- LaNiBN in P4/nmm: r2SCAN meta-GGA volume per atom 13.0 Å^3/atom [observed: volume 13.29 Å³/atom (diffraction)]
- dibarium trisilicate in P21/c, N-for-O substitution (NO), site 4e at 0.5 0.65 0.71: r²SCAN with HSE06 band edges unpaired electron number in the q = +1 state 0.00, unpaired electron number in the q = 0 state 1, unpaired electron number in the q = -1 state 0.00
- half-Heusler DyNiBi, (100) surface plane, top layer half a plane of Ni, then DyBi: r2SCAN meta-GGA surface energy σ 1.21 J/m²
- RuAsSe in P21, Br-for-Se substitution (BrSe), site 2a at 0.35 0.88 0.88, in the growth that favours it most: r²SCAN with HSE06 band edges (remark: further charges may be stable) defect formation enthalpy with the Fermi energy at midgap 1.31 eV